Computed values

With PBE+D3(BJ), we obtain for a (11-20)-oriented surface of wurtzite silicon carbide (d_slab = 7.7 Å, hydrogen termination) an ionization energy of 5.17 eV.
Calculations on V_P^0 (next to 1 Ga and 3 In) in orthorhombic InGaP2 (space group Pmn21) (-2.25% biaxial strain in the (001) plane, 32-atom supercell) with DFT (PBE) yield a mean outward shift of the defect site's first shell of neighbours of -0.230 Å and a largest shift of a host atom of 0.467 Å.
With PBE+D3(BJ), we obtain for a sheet of W3S4Se2 (space group Cm) (3 layers) a theoretical smallest direct gap of 1.129 eV.
Calculations on As_S in 1T-SnSSe (1/9 substitution) with optB88-vdW yield a theoretical widest gap near the Fermi level of 0.439 eV and a theoretical gap between filled and empty levels of 0.000 eV. Experiment gives SnSSe (alloy, P-3m1) a band gap of 1.59 eV (nanostructure, diffuse reflectance).
Calculations on rhombohedral MgZnSnGeO6 (space group R3) with DFT (PBE) yield a volume of 11.0 Å³/atom.
With rigid-ion Morse (force field), we obtain for orthorhombic BaSr4O5 (space group Immm) a bulk modulus of 71 GPa.
Calculations on a two-dimensional (2D) nanosheet of orthorhombic thallium iodide (2 monolayers) with HSE06@PBE yield an electron affinity of 2.64 eV. In the lab, TlI (Cmcm) shows an electron affinity of 3 eV.
Calculations on a (0 1 0)-oriented surface of orthorhombic PtNiSi2 (space group Pmc21) (5.9 Å thick film) with DFT (r2SCAN) yield a work function of 4.77 eV.